MnCo2Sn in Fm-3m, Ti substituting for Co, 1 in 16
functional: PBEsol
density of states within about 0.4 eV of the Fermi energy: 0.517 states/eV per atom
spin polarization near the Fermi level: 12.45 %
total spin moment m_s of the cell: 39.46 μB
largest on-site spin moment: 3.228 μB

ordered PbS0.875Se0.125 in Cmmm
functional: r²SCAN
cell length a: 8.486 Å
unit cell dimension b: 24.00 Å
c-axis lattice parameter: 4.243 Å

La2PAs in P4/mmm
functional: HSE06
remark: doubtful: the gap is so narrow that the bands may be crossed or inverted
calculated minimum direct band gap: 0.090 eV

monoclinic LaVO4
functional: GAM
calculated largest spacing between adjacent energy levels near the Fermi level: 3.037 eV
calculated HOMO-LUMO gap: 3.037 eV
lab value: band gap 3.5 eV (monoclinic monazite, powder)

Mo2C in P-31m
functional: r²SCAN
density of states within about 0.2 eV of the Fermi energy: 0.623 states/eV per atom

Sr2Zn2In3Ga3 in C2
functional: r2SCAN+SOC
E_form: -0.41 eV/atom

Ti4In3 in P63/m, (10-11) surface, 7.8 Å film
functional: PET-OMat-S (machine-learned potential)
surface energy σ: 1.29 J/m^2

In3Ga2P4Sb(010) slab in Cm, 4.1 Å film
functional: HSE06
mean nearest-neighbour distance: 2.411 Å
separation of the film's two opposite outermost atomic planes: 3.480 Å
minimum distance between any two atoms: 2.292 Å